formula & symmetry & system & method & remark & result & expt. \\
\hline
ZnMgTe2 & R-3m & - & DFT-LDA & - & V/N 24.2 A^3/atom & - \\
Hf2GeSiO8 & I-4 & - & DFT-LDA & doubtful & unit-cell edge length c 10.33 Å; avg. NN distance at the Hf site (8 neighbors) 2.165 Å & - \\
AlScN2 & P3m1 & - & GGA-PBE & doubtful & me* 0.81 m_0 & - \\
NiCo3Si8 & I4/mmm & +2% equibiaxial strain in (001) & GFN1-xTB (tight binding) & - & V/N 14.1 A^3/atom & - \\
Ni2Pd & Immm & -1% equibiaxial strain in (010) & SevenNet-l3i5 (machine-learned potential) & - & elastic strain energy 0.959 meV per atom; ⟨σ∥⟩ (tension positive) -1.258 GPa & - \\
Fe3Y & R-3m & -0.8% equibiaxial strain in (0001) & GGA-PBE & - & density of electronic states g(E) within roughly 0.4 eV on either side of the Fermi level 1.017 states/eV per atom; spin polarization near the Fermi level -16.69 %; maximum spin magnetic moment on a single atom 2.205 Bohr magnetons; elastic strain energy 1.241 meV per atom; ⟨σ∥⟩ (tension positive) -1.532 GPa & unstrained Fe3Y (R-3m): ordered moment 1.77 μB (polycrystal, for Fe, 2 K, mean over Fe sites) \\
GeSnO2 & P4mm & - & DFT-LDA & - & formation energy from the elements -1.40 eV per atom & - \\
GeSi4 & Cm & +0.5% biaxial strain in the (100) plane & PET-OMat-S (machine-learned potential) & - & elastic strain energy 0.575 meV per atom; ⟨σ∥⟩ (tension positive) 0.891 GPa & - \\
β-SnAg8Se6 & - & +3% equibiaxial strain in (001) & GGA-PBE & - & calculated band gap Eg 0.00 eV & unstrained SnAg8Se6 (Pmn21): band gap 0.82 eV \\
Ga2TeSe & - & sheet, +1.5% uniaxial strain along a shortest lattice vector & GGA-PBE & - & average nearest-neighbour interatomic distance 2.540 Å; separation of the outermost nuclei along the surface normal 4.901 Å; minimum first-shell distance around Te 2.661 Å; distance from tellurium to the furthest atom in its first coordination sphere 2.669 Å; resulting in-plane strain in the transverse direction -0.336 % & - \\
CuPtIr & P3m1 & at the lattice parameters of CoPtCu & GGA-PBEsol & - & average nearest-neighbour interatomic distance 2.529 Å; avg. NN distance at the Ir site (12 neighbors) 2.624 Å & - \\
BiAgO2 & R-3m & - & DFT-LDA & - & V/N 17.5 A^3/atom & - \\